DFT results

Within DFT-HSE06, Cs3Na3P2 (space group P3m1) is found to have a calculated band gap of 0.16 eV. KCN5O2 (space group Cc) (-1% biaxial strain in the (001) plane) was studied in DFT-HSE06, where its calculated band gap equals 4.35 eV. Within DSH, orthorhombic SiCl$_2$F$_3$I (space group Cmce) (under 0.5 GPa pressure) is found to have a calculated band gap of 5.36 eV. Within DFT-r2SCAN, ScAgCu2F8 (space group I-4) (+3.6% biaxial strain in the (001) plane) is found to have a calculated band gap of 0.67 eV. Within HSEsol, Y4Pd2ZnGa (space group #166) (on the lattice of Y4Cu2ZnGa) is found to have a calculated band gap of 0.00 eV. orthorhombic ZrAgScSe$_4$ (space group Imma) was studied in PBE0, where its calculated band gap equals 1.64 eV. orthorhombic Ni$_2$LaAsN (space group Cmcm) was studied in LAK, where its calculated band gap equals 0.00 eV. As measured, Ni2LaAsN (Cmcm) has a band gap of 0 eV (metallic, no gap). monoclinic MoW$_2$S$_4$Te$_2$ (space group Cm) (uniaxial [010] strain of +2%) was studied in HSE12s, where its calculated band gap equals 1.12 eV. rhombohedral MoW$_4$Ta$_2$ (space group R$\bar{3}$m) was studied in LAK, where its calculated band gap equals 0.00 eV. Within DFT-r2SCAN, orthorhombic CuO (space group Cmce) (uniaxial [100] strain of -0.5%) is found to have a calculated band gap of 0.00 eV. Within HSE12s, trigonal SnTi$_2$S$_3$Se$_3$ (space group P3m1) (at the lattice parameters of Hf$_2$SnS$_3$Se$_3$) is found to have a calculated band gap of 0.75 eV. Within HSE12, NaPb2GaO4 (space group I-42m) is found to have a calculated band gap of 1.92 eV. Within vdW-DF-cx, rhombohedral Zn$_3$CdMg$_3$O$_7$ (space group R3m) (ε$_{biax}$ = +2.4% in the (0001) plane) is found to have a calculated band gap of 0.78 eV. Within HSE12, chalcopyrite MgGeP$_2$ ((001) biaxial strain, ε$_∥$ = +3%, ε$_⊥$ = 0) is found to have a calculated band gap of 2.32 eV. Experimentally, unstrained MgGeP2 (sphalerite, F-43m) has a band gap of 2.0 eV. A sheet of SnGeBi4Se8 (+2% biaxial strain in its plane) was studied in r2SCAN+D3(BJ), where its calculated band gap equals 0.00 eV. Within BLYP, hexagonal Cu$_5$Au (space group P$\bar{6}$2m) is found to have a calculated band gap of 0.00 eV.